{"formula": "Ga3CuLu", "sg": "Cmcm, No. 63", "xc": "r2SCAN", "calculated band gap [eV]": 0.00}
{"formula": "beta-vanadyl phosphate", "sg": "Pnma, No. 62", "xc": "HSE06", "calculated band gap [eV]": 3.30}
{"formula": "TiUO5", "sg": "P222_1, No. 17", "xc": "HSE06", "calculated band gap [eV]": 2.36}
{"formula": "TiZnBaSe4", "sg": "P4/nbm, No. 125", "xc": "HSE06", "calculated band gap [eV]": 2.63}
{"formula": "BiKO2", "sg": "C2/c, No. 15", "xc": "DD-r2SCANH with spin-orbit coupling", "calculated band gap [eV]": 3.47}
{"formula": "NiInAsO6", "sg": "P42nm", "xc": "HSE06", "calculated band gap [eV]": 1.12}
{"formula": "CsLiWO4", "sg": "P31c", "xc": "HSE06", "calculated band gap [eV]": 6.40}
{"formula": "Ni3Sr3Li2P2", "sg": "R-3m, No. 166", "xc": "r2SCAN", "calculated band gap [eV]": 0.00}
{"formula": "lead hexafluorozirconate (PbZrF6)", "sg": "Cmme, No. 67", "xc": "HSE06", "calculated band gap [eV]": 6.57}
{"formula": "BiCdO2Br", "sg": "I4mm", "xc": "HSE06+D3", "calculated band gap [eV]": 2.69, "measured": "BiCdO2Br (alloy, I4/mmm): band gap = 2.76 eV (nanostructure, diffuse reflectance)"}
{"formula": "Y4Ge3SiO14", "sg": "R-3m, No. 166", "xc": "HSE06", "calculated band gap [eV]": 5.39}
{"formula": "monoclinic potassium hexachlorotellurate", "xc": "r2SCAN+rVV10", "calculated band gap [eV]": 2.89}
{"formula": "Pd6As2P", "sg": "P-62m, No. 189", "xc": "r2SCAN", "calculated band gap [eV]": 0.00}
{"formula": "Ni3RhGa3Ge", "sg": "R3", "xc": "PBEsol", "calculated band gap [eV]": 0.00}
{"formula": "Cu2Ir4B3", "sg": "Immm, No. 71", "xc": "r2SCAN", "calculated band gap [eV]": 0.00}
{"formula": "TlCd2Cl7", "sg": "R-3m", "xc": "HSE06", "calculated band gap [eV]": 1.59}
{"formula": "L-antimony(III) oxyfluoride", "sg": "Pnma, No. 62", "xc": "HSE06", "calculated band gap [eV]": 4.27}
{"formula": "Os2USi2", "sg": "I4/mmm, No. 139", "xc": "r2SCAN", "calculated band gap [eV]": 0.00}
{"formula": "ZnP2H2", "sg": "C2", "xc": "HSE06", "calculated band gap [eV]": 2.43}
{"formula": "Li2SiTeO6", "sg": "P-1", "xc": "PBE", "calculated band gap [eV]": 2.77}
{"formula": "MgNaGeSe3", "sg": "P-31m, No. 162", "xc": "r2SCAN+rVV10", "calculated band gap [eV]": 2.38}
{"formula": "LaAl2Si2", "sg": "P-3m1", "xc": "r2SCAN", "calculated band gap [eV]": 0.00}
{"formula": "CuDyBaTe3", "sg": "Cmcm, No. 63", "xc": "HSE06", "remark": "4f levels left out", "calculated band gap [eV]": 1.11}
{"formula": "Mo6W2PtSe16", "sg": "P3m1, No. 156", "xc": "r2SCAN+rVV10", "calculated band gap [eV]": 0.66}